cubic perovskite calcium zirconium oxide, P = 4.5 GPa
functional: DFT (PBE)
electron effective mass: 0.50 mₑ

rhombohedral In2NBr (R3m)
functional: DFT (PBEsol)
electron effective mass: 0.08 mₑ

Sn2NBr, sheet, +1.6% uniaxial strain in its plane, at right angles to a shortest lattice vector, other dimensions held
functional: DFT (PBE)
remark: doubtful
electron effective mass: 0.30 mₑ

β-silicon nitride (P63/m)
functional: DFT (PBE)
electron effective mass: 0.49 mₑ
measured: Si3N4 (amorphous): electron mass 0.5 m_e (film, approximate value)

monoclinic HfTi3O8 (Cm), +3.6% equibiaxial strain in (001), other strain components zero
functional: DFT (PBE)
electron effective mass: 0.91 mₑ

orthorhombic zirconium nitride bromide (ZrNBr) (Pmmn), under biaxial strain of -0.8% in the (001) plane
functional: PBE+D3(BJ)
electron effective mass: 0.49 mₑ

anatase titania, -3% equibiaxial strain in (100), other strain components zero
functional: r2SCAN meta-GGA
electron effective mass: 0.57 mₑ
measured: unstrained TiO2 (anatase, I41/amd): electron mass 1 m_e (single crystal)

monoclinic InAl5PAs5 (Cm)
functional: DFT (PBEsol)
remark: doubtful
electron effective mass: 0.32 mₑ

orthorhombic indium niobate (InNbO4) (Cmmm)
functional: mBJ
electron effective mass: 0.99 mₑ

trigonal SnSi5C6 (P3m1)
functional: GFN1-xTB (tight binding)
electron effective mass: 0.83 mₑ

open-framework silicon (Si24) (Cmcm), -2.4% uniaxial deformation along [010]
functional: vdW-DF-C09
electron effective mass: 0.31 mₑ
measured: unstrained Si (Fd-3m): electron mass 0.26 mₑ (a conductivity mass)

cubic BST50 (BaSrTi2O6) (Fm-3m), under biaxial strain of -1% in the (111) plane
functional: DFT (PBEsol)
electron effective mass: 0.54 mₑ

orthorhombic ZrSi2O6 (C222)
functional: DFT (PBEsol)
electron effective mass: 0.62 mₑ

cubic calcium fluoride, under biaxial strain of -0.5% in the (001) plane
functional: DFT (PBE)
electron effective mass: 0.55 mₑ

tetragonal Ge2SnTiO6 (P4/mmm)
functional: DFT (PBEsol)
electron effective mass: 0.28 mₑ

monoclinic GeSiS2Se2 (C2), ε = +1% along [001], all other strain components zero
functional: mBJ
electron effective mass: 0.58 mₑ

RbK2Mn2F7 (I4/mmm), +1.5% biaxial strain in the (001) plane, other dimensions held
functional: vdW-DF
remark: not the ground state
electron effective mass: 3.14 mₑ

rhombohedral RbIF2 (R-3m)
functional: DFT (PBEsol)
electron effective mass: 1.41 mₑ

orthorhombic ScB2N3 (Fmm2)
functional: rev-vdW-DF2
electron effective mass: 0.52 mₑ

trigonal HfSnS4 (P3m1), +2% equibiaxial strain in (0001), other strain components zero
functional: DFT (PBE)
electron effective mass: 0.60 mₑ

LiAsO2 (P3m1)
functional: r2SCAN+D3(BJ)
electron effective mass: 1.14 mₑ

cubic silver metaphosphate (AgPO3) (Fd-3m)
functional: r2SCAN+D3(BJ)
electron effective mass: 0.33 mₑ

tetragonal BaSrHfTiO6 (P4/nmm), under biaxial strain of -2.25% in the (001) plane
functional: DFT (PBE)
electron effective mass: 0.66 mₑ

orthorhombic SiAsCl (Ima2)
functional: PBE+D3(BJ)
electron effective mass: 0.61 mₑ